We ran DFT (PBE) on I substituting for Se (next to 3 Cd and 1 Zn) in CdZnSe2 (P3m1) (1 in 18) and found that its unit-cell edge length a is 4.231 Å, its cell length c is 7.012 Å, its mean distance between the dopant and its 4 nearest neighbours is 2.961 Å and its volume change per atom is 2.657 %.

We ran DFT-LDA on a freestanding sheet of GeSSe and found that its in-plane ⟨Y2D⟩ is 45.96 N/m.

We ran r2SCAN meta-GGA on In substituting for Al (3-fold site) in Ba5Al5Pb (P-6m2) (1 in 15) and found that its density of states within about 0.4 eV of the Fermi energy is 0.417 states/eV per atom.

We ran revPBE+D3(BJ) on the (100) surface of HInO2 (Pmn21) (6.5 Å film) (remark: doubtful: it includes the strain energy of another functional's geometry) and found that its γ_surf is 1.42 J m⁻².

When a neutral S vacancy (site 5 of 6) in WMo2S6 (Cm) (27-atom cell) is calculated with PBE+D3(BJ), the average outward movement of the atoms coordinating the defect site is -0.008 Å and the maximum atomic displacement in the host lattice is 0.071 Å.

We ran DFT (PBEsol) on B4 magnesium monoxide (101̄0) (17.2 Å thick) and found that its nearest-neighbor distance averaged over all atoms is 1.948 Å, its distance between the top and bottom atomic planes of the slab is 15.12 Å and its minimum distance between any two atoms is 1.887 Å.

We ran DFT (PBEsol) on V_{Ga}× in monoclinic GaAl₂As₃ (Cc, #9) (relative to the pure elements, supercell of 36 atoms) and found that its defect formation enthalpy ΔHf is 3.72 eV.

When monoclinic Ta₂LuLaO₈ (P2, #3) is calculated with DFT (PBEsol), the formation energy referenced to the P2/c phases of LuTaO₄ and LaTaO₄ is 17.95 meV atom⁻¹.

We ran PET-MAD-S 1.6 (machine-learned potential) on rhombohedral CuAuLi₄Sb₂ (R3m, #160) and found that its mean atomic volume is 16.6 Å3/atom.

When monoclinic In₄Sc₂O₉ (Cm, #8) is calculated with r2SCAN meta-GGA, the theoretical band gap Eg is 2.43 eV.

When cubic InLi (110) (Pm3̄m, #221) (9.4 Å thick) is calculated with r2SCAN+D4 (remark: doubtful: it includes the strain energy of another functional's geometry), the γ_surf is 0.50 J m⁻².

We ran DFT (PBE) on diamond cubic Si (Fd-3m) and found that its mean atomic volume is 20.4 Å3/atom. When it is measured, the volume is 20.02 Å³/atom (298 K, diffraction).

We ran DFT (PBE) on orthorhombic TiHfN (100) (Pmn2₁, #31) (6.3 Å thick) and found that its nearest-neighbor distance averaged over all atoms is 2.040 Å, its distance between the top and bottom atomic planes of the slab is 4.626 Å and its minimum distance between any two atoms is 1.910 Å.

When triclinic Au₂GaInS₆ (P1, #1) is calculated with DFT (PBEsol), the average bond length from Ga to its 5 closest atoms is 2.397 Å.

When a neutral As-on-Ga antisite (next to 3 P and 1 Sb) in Ga3PAsSb (P3m1) (24-atom cell, from the pure elements) is calculated with PET-MAD-S 1.6 (machine-learned potential), the defect formation enthalpy ΔHf is 2.09 eV.

When monoclinic Sn₄Cu₃Au (C2/m, #12) is calculated with PET-OMat-S (machine-learned potential), the lowest Γ-point phonon frequency excluding acoustic modes (imaginary reported as negative) is 51.46 1/cm.

We ran DFT (PBEsol) on trigonal Co₈Mo₂NbTa (P3m1, #156) and found that its density of states within about 0.4 eV of the Fermi energy is 1.480 states/eV per atom, its spin polarisation near the Fermi level is -1.30 % and its maximum local spin moment is 0.086 μ_B.

We ran DFT (PBEsol) on monoclinic SnWTeSe₃ (C2/m, #12) and found that its density of states within about 0.4 eV of the Fermi energy is 0.440 states/eV per atom.

We ran DFT (PBEsol) on orthorhombic calcium ruthenium trioxide (100) (Pnma, #62) (8.3 Å thick) and found that its net spin moment is 0.32 μ_B/atom.

When a (111) thin film of elemental iron (≈10-Å-thick layer) is calculated with DFT (PBEsol) (remark: doubtful), the theoretical band gap Eg is 0.00 eV.

When Sb_{S} (site 1 of 4) in orthorhombic ordered W₀.₇₅Mo₀.₂₅S₂ (Pmm2, #25) (1/16 substitution) is calculated with optB88-vdW (remark: doubtful: the moment doesn't fit the electron count, so bands are partly filled on this k-mesh), the total magnetic moment per cell is 0.761 μ_B and the maximum local spin moment is 0.178 μ_B.

When trigonal PtSeTe (112̄0) (P3m1, #156) (3.9 Å thick) is calculated with rev-vdW-DF2 (remark: doubtful: it includes the strain energy of another functional's geometry), the γ_surf is 0.85 J m⁻².

We ran DFT (PBEsol) on Al substituting for Ga in InGaPAs (R3m) (1 in 7) and found that its unit-cell edge length a is 4.070 Å, its cell length c is 20.13 Å, its mean distance between the dopant and its 4 nearest neighbours is 2.449 Å and its volume change per atom is 0.027 %.

We ran DFT (PBEsol) on orthorhombic VInO₃ (001) (Pnma, #62) (7.8 Å thick) and found that its density of states within about 0.2 eV of the Fermi energy is 0.371 states/eV per atom, its spin polarisation near the Fermi level is 91.99 % and its maximum local spin moment is 1.304 μ_B.